Calculated properties

According to HSE12+SOC, tetragonal CaPd2GeSi in I4mm has a density of states N(E) averaged over approximately EF ± 0.2 eV of 0.408 states/eV per atom.

According to r²SCAN, rhombohedral HgBe3S3Se in R3m (uniaxially strained by -1% along [11-20]) has a cell parameter a of 3.642 Å, a cell parameter along the c axis of 36.85 Å, a ρ_calc of 4.772 g/cm^3, an average nearest-neighbor distance ⟨dNN⟩ of 2.145 Å, a d_min(S–first shell) of 2.059 Å and a maximum distance from S to its first-shell neighbors of 2.215 Å.

According to PET-OMat-S (machine-learned potential), rhombohedral GaAl2Ge in R3m has a ΔHf of 0.10 eV per atom.

At the PBEsol level, tetragonal LiCuGa2Se4 in I-42m (under uniaxial strain of +1% in the [100] direction, other dimensions fixed) shows a strain energy Es of 0.505 meV atom⁻¹ and an axial stress under uniaxial loading (tensile positive) of 0.735 GPa.

According to PBEsol, tetragonal TiPt2Ag in I4/mmm has a density of states N(E) averaged over approximately EF ± 0.2 eV of 0.431 states/eV per atom, an average vF of 4.950 10⁵ m/s, a Voigt–Reuss–Hill shear modulus of 91.75 GPa, a Hill Young's modulus EH of 241.7 GPa, an elastic constant C11 of 287.5 GPa and an elastic constant C12 of 184.1 GPa.

According to r²SCAN, Sc2ZnGeO6 in R3 (+5.4% shear strain between [11-20] and [1-100]) has a strain energy Es of 7.535 meV atom⁻¹ and a shear stress τ of 4.130 GPa.

At the LDA level, tetragonal CrCoPt2 in P4/mmm (remark: doubtful) shows a magnetic moment of 0.28 μB/atom.

At the HSE06 level, MgLaNi2P2 in P-3m1 shows a min. optical phonon freq. at Γ (imag. as negative) of 117.5 cm^-1.

According to PBEsol, orthorhombic V2MoO8 in Cmm2 (biaxial ε∥ = -1%, (001) plane) (remark: without LO-TO splitting) has a maximum zone-center phonon frequency (no LO-TO splitting) of 989 cm^-1.

According to MACE-MPA-0 (machine-learned potential), rhombohedral RbInO2 in R3m has a Voigt–Reuss–Hill shear modulus of 36.78 GPa, a Hill Young's modulus EH of 95.93 GPa, an elastic constant C11 of 157.8 GPa, an elastic constant C12 of 65.37 GPa, an elastic constant C13 of 30.50 GPa and an elastic constant C33 of 167.4 GPa.

According to LDA, Ga3PSb2 in P3m1 (+4.5% shear strain between [0001] and [11-20]) has a density of states N(E) averaged over approximately EF ± 0.2 eV of 0.048 states/eV per atom, a strain energy Es of 5.400 meV atom⁻¹ and a shear stress τ of 1.531 GPa.

According to PBEsol, Pt8NiPd in P4/m (-1.6% biaxial strain in the (001) plane) has a min. optical phonon freq. at Γ (imag. as negative) of 95.43 cm^-1.

At the PBEsol level, tetragonal Hg2SnGeP4 in I-4 shows a volume per atom of 23.5 A^3/atom.

At the HSE06 level, tetragonal CdZn3Se4 in P-4m2 shows a calculated lowest direct band-gap energy E_dir of 2.008 eV. In the lab, CdZn3Se4 (alloy, F-43m) shows a band gap of 2.46 eV (film, 15 K, photoluminescence).

According to PBEsol, CrB-type NbB has a volume per atom of 11.2 A^3/atom. In the lab, it shows a volume of 11.39 Å³/atom (diffraction).

According to r2SCAN+SOC, hexagonal Ti4AuSiN2 in P-6m2 has a volume per atom of 12.8 A^3/atom.